Computed values

orthorhombic perovskite lanthanum gallate / HSE06+D3 / static dielectric constant ε0: 24 [experimental value: static permittivity 26 (low-frequency dielectric measurement)]